First-principles data

1. Mn2 Ni4 Pd1 Pt1 (#25): MACE-MPA-0 (machine-learned potential) shear modulus (Hill average) 87.50 GPa, Young's modulus (Hill average) 226.5 GPa, Poisson's ratio (Hill average) 0.294, longitudinal speed of sound in a polycrystal 5.354 km/s, transverse speed of sound in a polycrystal 2.890 km/s, elastic Debye temperature 410.6 K
2. O4 Pt1 Sn1 (#65): r2SCAN volume 11.5 Å³/atom
3. SrPbHgO2Cl2 (Cm): PBEsol electron effective mass 0.67 m_e
4. Br2 Cl4 Cs2 Hf1 (#12): r2SCAN0 computed band gap 6.05 eV
5. aluminium orthovanadate (AlVO4) (#141): PBEsol static dielectric constant 10.3
6. Co4 Fe3 Sn1 (#123): TM magnetic moment 1.85 μB/atom
7. Al1 Ga1 Ni2 Sr1 (#119): MACE-MPA-0 (machine-learned potential) bulk modulus 66 GPa
8. zinc monosulfide (ZnS) (#186), under 5 GPa: PET-MAD-S 1.6+D3(BJ) (machine-learned potential) volume 18.2 Å³/atom [observed: ZnS (16-layer polytype, P63mc) at ambient pressure: volume = 19.78 Å³/atom (diffraction)]
9. Sc8Si4TeSe3 (R-3m): WC (remark: doubtful: it includes the strain energy of another functional's geometry) formation energy -1.19 eV/atom
10. C2H12F6N6Ti (#12): r2SCAN0 computed smallest direct gap 5.512 eV
11. Hg1 S6 Se2 Zn7 (#156): PBEsol+D3(BJ) hole mass (harmonic mean over directions) 0.553 m_e
12. Ga1 N6 Sc4 Y1 (#156): evGW0@r2SCAN computed band gap 1.26 eV
13. strontium monoxide (SrO) (#194), (11-20)-plane biaxial strain: -2%: HSE06 computed band gap 4.45 eV [observed: unstrained SrO (Fm-3m): band gap = 5.8 eV]
14. La5Ag4Sn (P4/mmm): PET-OMAD-S (machine-learned potential) (remark: doubtful: it relaxed to a cell whose proportions differ from the given one's by over 8%) formation energy -0.45 eV/atom
15. B3 Mn5 (#140): r2SCAN bulk modulus 194 GPa
16. Ir1 Ni3 Ru4 (#10): r2SCAN+rVV10 density of states within about 0.2 eV of the Fermi level 1.185 states/eV per atom
17. Ir1 Ti5 (#12): r2SCAN+D3(BJ)-ATM volume 16.0 Å³/atom
18. Cr1 O6 Pb2 W1 (#225): HSE06 computed band gap 0.00 eV
19. Co1 Hf1 Sc1 Zn1 (#99), in the ferromagnetic phase: PBEsol (remark: doubtful) magnetic moment 0.06 μB/atom
20. delafossite copper indium oxide (#166), uniaxially strained by -0.5% along [1-100]: PBEsol (remark: doubtful) mean electronic relative permittivity 5.520, long-wavelength refractive index (mean over directions) 2.349
21. Li1 O4 Sc1 Zn2 (#121), in the LiZn2GaO4 lattice: r2SCAN0 computed smallest direct gap 5.764 eV
22. Ba1 Ca1 O12 Sn2 Sr2 Ti2 (#160): MACE-MPA-0 (machine-learned potential) volume 13.2 Å³/atom
23. Li2ReI6 (P-31m): r2SCAN+rVV10 (remark: not the ground state) density 5.397 g/cm³, mean distance to the nearest neighbour 2.782 Å, lattice constant a 7.095 Å, lattice constant c 6.787 Å, mean distance from the I site to its 3 nearest neighbours 2.861 Å
24. germanium carbide (GeC) (#156), under 10 GPa: PET-OMat-S (machine-learned potential) volume 11.5 Å³/atom
25. chalcopyrite copper aluminium disulphide, (110)-plane biaxial strain: +1%: PBEsol volume 18.3 Å³/atom [observed: unstrained CuAlS2 (I-42d): volume = 18.38 Å³/atom (diffraction)]
26. L12 Cu3Au (Pm-3m): PBEsol volume 13.0 Å³/atom [observed: volume = 13.08 Å³/atom (diffraction)]
27. C3H12AlN (R3m), at 1 GPa: rVV10 computed band gap 5.33 eV
28. Ag3 Sn1 Te4 (#31): r2SCAN computed band gap 0.00 eV
29. C4H7N3Se2 (#14): rVV10 (remark: without LO-TO splitting) highest zone-center phonon 3300 cm-1
30. Al4 Cu2 Mo1 Nb1 (#115): r2SCAN lattice constant a 3.671 Å, lattice constant c 8.658 Å, density 6.032 g/cm³, mean distance to the nearest neighbour 2.596 Å
31. Mg1 Te7 Zn6 (#160): B1WC computed band gap 2.12 eV
32. Co1 Cu1 Pt4 Ru2 (#123), (001)-plane biaxial strain: -1%: PBEsol lattice constant a 3.751 Å, lattice constant c 7.722 Å, density 16.89 g/cm³, mean distance to the nearest neighbour 2.652 Å, shortest distance from Co to its first shell of neighbours 2.652 Å, longest distance from Co to its first shell of neighbours 2.676 Å